Calculated properties

At the r2SCAN level, indium replacing cadmium in CdZn$_{2}$S$_{3}$ [Imm2] (1 in 5) shows an a-axis lattice constant of 3.900 Å, a length of lattice vector b of 11.86 Å, a c-axis length of 5.599 Å, a mean distance between the dopant and its 4 nearest neighbours of 2.627 Å and a change in average atomic volume of 1.222 %. According to r2SCAN+rVV10, Sc$_{2}$Ni$_{3}$Si [P6$_{3}$/mmc] has a cell volume per atom of 13.5 Å^3/atom. According to HSE06, tin replacing germanium in ScNi$_{9}$Ge$_{2}$ [P4/mmm] (1 in 8) has an energy of substitution of 0.45 eV. According to r2SCAN+D3(BJ), Al substituting for S (site 2 of 3) in TiS3 [P21/m] (1 in 24) has an energy of substitution of 0.61 eV. At the r2SCAN+SOC level, a neutral vacant carbon site in TiMoCN [P3] (36-atom cell) shows a near-Fermi-level density of states (DOS, window half-width ≈ 0.4 eV) of 0.377 states/eV per atom. At the r2SCAN level, vanadium replacing chromium (site 1 of 2) in Cr$_{3}$C$_{2}$ [Cmcm] (1 in 18) shows an a-axis lattice constant of 2.812 Å, a length of lattice vector b of 9.165 Å, a c-axis length of 6.877 Å, a mean distance between the dopant and its 4 nearest neighbours of 1.983 Å and a change in average atomic volume of 0.545 %. According to r2SCAN, the (001) surface of CrRu3 [Pmmn] (4.6 Å film) has a near-Fermi-level density of states (DOS, window half-width ≈ 0.2 eV) of 1.247 states/eV per atom. According to optPBE-vdW, the (10$\bar{1}$0) facet of Hf$_{2}$Ni$_{4}$ZnIn [P$\bar{3}$m1] (10.8 Å film) (remark: doubtful: it includes the strain energy of another functional's geometry) has an E$_{surf}$ of 2.15 J m-2. At the MS1 level, MgYSc4 [P4/mmm] shows a near-Fermi-level density of states (DOS, window half-width ≈ 0.2 eV) of 1.533 states/eV per atom. At the TPSS level, a neutral Mo vacancy (next to 11 Al and 1 Ti) in TiMo2Al8 [Cm] (33-atom cell) shows a near-Fermi-level density of states (DOS, window half-width ≈ 0.4 eV) of 0.431 states/eV per atom. At the r2SCAN+D3(BJ)-ATM level, the (001) facet of VNbO$_{4}$ [I4$_{1}$/a] (7.6 Å film) shows a maximum local spin moment of 1.574 Bohr magnetons. At the HSE06 level, the (001) surface of Gd2Te3 [Pnma] (11.6 Å film) shows a VBM depth below vacuum of 4.82 eV. According to rVV10, tantalum replacing vanadium (6-fold site) in Mo$_{2}$V$_{2}$STe$_{7}$ [P3m1] (1 in 6) has an a-axis lattice constant of 3.586 Å, a c-axis length of 27.67 Å, a mean distance between the dopant and its 6 nearest neighbours of 2.797 Å and a change in average atomic volume of 0.714 %. According to PBEsol, the (001) facet of Mo$_{2}$IrNiGe$_{2}$ [P$\bar{4}$m2] (12.6 Å film) has a work function of 4.29 eV. According to LAK, Mg₂Pb₂TeSSe₂ [No. 2] (remark: doubtful: it includes the strain energy of another functional's geometry) has an enthalpy of formation of -0.85 eV atom⁻¹. According to HSE12s, an atomically thin sheet of Y$_{2}$GeCl$_{2}$ [R$\bar{3}$m] (1 layer) has a theoretical E$_{g}$ (direct) of 1.014 eV. At the HSE06 level, the (101) facet of RuAl$_{2}$ [I4/mmm] (5.9 Å film) shows a theoretical band gap of 0.00 eV. Measurements on bulk RuAl2 (Fddd) find a band gap of 0.3 eV (polycrystal, 95% dense, Arrhenius fit of resistivity above 500 K). At the PET-OMAD-S (machine-learned potential) level, WS$_{2}$O [Cmme] (remark: doubtful: it relaxed to a cell whose proportions differ from the given one's by over 8%) shows a cell volume per atom of 22.1 Å^3/atom. At the PBEsol level, Zn$_{4}$SeTe$_{3}$ [Cm] shows an average electron effective mass of 0.10 m_0. At the PBEsol+U level, the (001) facet of HoAu$_{2}$ [I4/mmm] (4.5 Å film) (remark: doubtful) shows a near-Fermi-level density of states (DOS, window half-width ≈ 0.2 eV) of 1.762 states/eV per atom. At the r2SCAN+rVV10 level, neutral antisite palladium on the hafnium sublattice in HfPdNiAl [P6$_{3}$mc] (32-atom cell) shows a near-Fermi-level density of states (DOS, window half-width ≈ 0.4 eV) of 0.524 states/eV per atom. At the PET-OMat-S (machine-learned potential) level, neutral antisite gold on the silver sublattice (next to 3 Ag, 6 Au and 3 In) in Au$_{5}$Ag$_{4}$In$_{3}$ [Cm] (36-atom cell, from the pure elements) shows an energy of formation of -0.05 eV. At the PBEsol level, the (100) facet of Sr$_{2}$CuGe$_{2}$O$_{7}$ [P$\bar{4}$2$_{1}$m] (8.3 Å film) shows a magnetization M of 0.08 μB/atom. At the r2SCAN+D3(BJ)-ATM level, a neutral Se vacancy (site 1 of 4) in In3Se2S [P3m1] (48-atom cell) shows a theoretical largest spacing between adjacent energy levels near the Fermi level of 0.609 eV and a theoretical electronic gap between occupied and empty levels of 0.609 eV. According to r2SCAN, a neutral vacant sulfur site in NaRhS$_{2}$ [R$\bar{3}$m] (28-atom cell) has an average nearest-neighbor outward relaxation at the defect site of -0.036 Å and a maximum change in position of a host atom of 0.060 Å. According to r2SCAN+SOC, the (001) facet of CsC$_{2}$N$_{5}$ [C2/c] (12.0 Å film) (remark: doubtful: it includes the strain energy of another functional's geometry) has an E$_{surf}$ of 0.08 J m-2. According to PBEsol+DMFT, Ta$_{3}$Mo [C2/m] has a theoretical band gap of 0.00 eV. According to HISS+SOC, Ir$_{2}$S$_{3}$ [Pbcn] has a theoretical largest spacing between adjacent energy levels near the Fermi level of 2.312 eV and a theoretical electronic gap between occupied and empty levels of 2.312 eV. According to r2SCAN, an atomically thin sheet of AsSeCl [C2/m] (1 layer) has a theoretical band gap of 1.40 eV. According to r2SCAN, lead replacing indium (site 1 of 2) in BaIn$_{2}$O$_{4}$ [P2$_{1}$/m] (1 in 8) has an energy of substitution of 2.55 eV. According to HSE06, SrRu2Ga5 [C2/m] has a theoretical band gap of 0.00 eV. At the PET-OMAD-S (machine-learned potential) level, Ca$_{2}$Au$_{4}$AgGa$_{3}$ [P$\bar{4}$m2] shows a B$_{0}$ of 81 GPa.